* tetragonal O4SnSr3 (P4/mmm, no. 123): r2SCAN E_form -2.44 eV/atom
* Cs3MnBr5 (I4/mcm): r²SCAN+U+rVV10 E_form -1.81 eV/atom
* rhombohedral CuNbO3 (R3c, no. 161): r²SCAN+U E_form -2.22 eV/atom
* monoclinic AuGaHfO3 (P21/c, no. 14): r2SCAN E_form -2.45 eV/atom
* CoTi2Se4 (C2/m): PBEsol E_form -0.97 eV/atom
* NaMoRe2O6 (P-1): r2SCAN E_form -1.79 eV/atom
* orthorhombic CoMnNaRbSe3 (Cmc21, no. 36): r2SCAN E_form -0.78 eV/atom
* tetragonal Cr3La (I4/mmm, no. 139): r2SCAN E_form 0.05 eV/atom
* trigonal Hf4La3N3 (P-3, no. 147): r2SCAN E_form -1.14 eV/atom
* V2C (Pbcn): r2SCAN E_form -0.56 eV/atom; vs measured: V2C (phase not stated): formation enthalpy = -147.4 kJ/mol
* TiV2Al (F-43m): r2SCAN E_form -0.25 eV/atom
* orthorhombic Ag2AlGe3Sn3 (Pmma, no. 51): r2SCAN E_form 0.04 eV/atom
* gamma′-vanadium pentoxide (Pnma, no. 62): r2SCAN E_form -2.47 eV/atom; vs measured: V2O5 (Pmmn): formation enthalpy = -1556 kJ/mol (298 K)
* rock-salt LaAs (Fm-3m): r²SCAN+rVV10 E_form -1.83 eV/atom; vs measured: formation enthalpy = -73 kcal/mol (NaCl structure)
* hexagonal BeMn6Nb6Si5 (P-62m, no. 189): r2SCAN E_form -0.54 eV/atom
* tetragonal BeCd2HgTe4 (I-4, no. 82): r²SCAN+rVV10 E_form -0.40 eV/atom
* hexagonal ditantalum nitride (P-31m, no. 162), spin-unpolarized: r2SCAN E_form -1.03 eV/atom; vs measured: Ta2N (P-31m): formation enthalpy = -270.7 kJ/mol (298.15 K, combustion bomb calorimetry)
* CaNi4O6 (Cmcm): r²SCAN+U E_form -1.47 eV/atom
* tetragonal Co2PtSn (I-4m2, no. 119): r2SCAN E_form -0.04 eV/atom
* triclinic Ba3N4Sn3 (P1, no. 1): r2SCAN E_form -0.58 eV/atom
* BaRu2O5 (P-1): r2SCAN E_form -1.69 eV/atom
* monoclinic Al4F16O4 (Pm, no. 6): r²SCAN+rVV10 E_form -2.61 eV/atom
* trigonal HfIn2Mo4S14Ti2 (P312, no. 149): PBEsol E_form -1.04 eV/atom
* triclinic O4SSr2W (P-1, no. 2): r2SCAN E_form -2.72 eV/atom